| compound | symmetry | theory | electronic contribution to the dielectric constant from r2SCAN | measured |
|---|---|---|---|---|
| Al4GeO7 | Pmn2_1, #31 | r2SCAN meta-GGA | 2.87 | - |
| Cs2Te3 | Cmc2_1, #36 | r2SCAN meta-GGA | 6.44 | - |
| zinc-blende beryllium selenide | - | r2SCAN meta-GGA | 5.57 | electronic permittivity = 6.1 |
| K2NiF4-type Ba2S4Zr | - | r2SCAN meta-GGA | 6.43 | - |
| Ba2InTe5Y | Cmc2_1, #36 | r2SCAN meta-GGA | 7.33 | - |
| AsS6Sb3 | Pmc2_1, #26 | r2SCAN meta-GGA | 11.48 | - |
| zinc-blende CdTe | F-43m | r2SCAN meta-GGA | 7.47 | electronic permittivity = 7.3 |
| Al5Sb3Te3 | Pmm2 | r2SCAN meta-GGA | 8.43 | - |